DFT results

formula & space group & theory & remark & mean atomic volume [Å³/atom] & experiment \\
\hline
PbMgSSe & R3m, No. 160 & DFT-PBE & - & 23.9 & - \\
VCl$_3$ & R$\bar{3}$, No. 148 & PBE+D3(BJ) & - & 21.9 & volume 22.62 Å³/atom (diffraction) \\
cubic CdS & F$\bar{4}$3m, No. 216 & DFT (LDA) & - & 24.0 & volume 24.81 Å³/atom (diffraction) \\
CdAsP & I2$_1$2$_1$2$_1$, No. 24 & DFT-PBEsol & - & 23.0 & - \\
Sn$_3$TiO$_8$ & C222, No. 21 & rigid-ion Morse (force field) & - & 12.8 & - \\
InGaAl2PAs3 & Amm2 & GFN1-xTB (tight binding) & - & 23.0 & - \\
Al$_2$GaInScN$_5$ & Cm, No. 8 & PET-OMat-S (machine-learned potential) & - & 12.6 & - \\
GaIn$_3$AlP$_3$As$_2$ & Pm, No. 6 & MACE-MPA-0 (machine-learned potential) & - & 25.4 & - \\
LiNbO3-type ZnSnO3 & R3c & rigid-ion Morse (force field) & - & 11.0 & - \\
Ge$_5$Si$_2$C & P3m1, No. 156 & SevenNet-0 (machine-learned potential) & doubtful: it relaxed to a cell whose proportions differ from the given one's by over 8% & 19.0 & - \\
ordered Hf$_{0.5}$Ti$_{0.5}$O$_2$ & C2/m, No. 12 & DFT-PBEsol & - & 13.1 & - \\
Cs2TlInF6 & Fm-3m & PBEsol+D3(BJ) & - & 20.3 & - \\
Ga4PAsSb2 & Cm & DFT-PBEsol & - & 24.7 & - \\
SrBaOI$_2$ & Ima2, No. 46 & PBE+D3 & - & 33.1 & - \\
Hg4ZnTe5 & P1 & DFT-PBEsol & - & 33.2 & - \\
Al5InP4As2 & Cm & GFN1-xTB (tight binding) & - & 22.2 & - \\
ordered PbSe$_{0.5}$Te$_{0.5}$ & R$\bar{3}$m, No. 166 & PET-OMAD-S (machine-learned potential) & - & 30.9 & - \\
AlGa2BN4 & Amm2 & DFT-PBE & - & 10.2 & - \\
SnGe$_2$SeTe$_2$ & P3m1, No. 156 & PET-MAD-S 1.6 (machine-learned potential) & - & 28.3 & - \\
MgZn2As2P4 & P-42m & DFT (r2SCAN) & - & 21.0 & - \\
YAuSn & P63mc & MACE-MPA-0 (machine-learned potential) & - & 24.1 & volume 22.87 Å³/atom (diffraction) \\
HgYCsSe$_3$ & Cmcm, No. 63 & vdW-DF-cx & - & 30.4 & volume 30.65 Å³/atom (153 K, diffraction) \\
FeLiF$_4$ & Cmmm, No. 65 & PET-OMat-S (machine-learned potential) & not the ground state & 11.4 & - \\
AgW$_3$Ta & Cm, No. 8 & PET-OMAD-S (machine-learned potential) & - & 16.2 & - \\
Al$_4$In$_4$P$_4$Sb$_3$As & Cm, No. 8 & SevenNet-l3i5 (machine-learned potential) & - & 27.3 & - \\
Al$_2$InAs$_3$ & Imm2, No. 44 & DFT-PBE & - & 25.3 & - \\
ordered Sn$_{0.125}$Si$_{0.375}$Ge$_{0.5}$ & P$\bar{4}$3m, No. 215 & PET-OMat-S (machine-learned potential) & - & 23.7 & - \\
NiTiSi$_2$ & Pmn2$_1$, No. 31 & DFT (LDA) & - & 12.3 & - \\
In$_2$Al$_4$As$_5$P & Cm, No. 8 & DFT-PBE & - & 24.8 & - \\
MgB$_2$ & Cmmm, No. 65 & DFT-PBE & - & 9.6 & MgB2 (P6/mmm): volume 9.68 Å³/atom (diffraction) \\
Cd$_2$Zn$_2$S$_2$SeTe & Pm, No. 6 & DFT (r2SCAN) & - & 25.4 & - \\
GeS & R3m, No. 160 & MACE-MPA-0 (machine-learned potential) & - & 21.0 & GeS (Pnma): volume 20.54 Å³/atom (diffraction) \\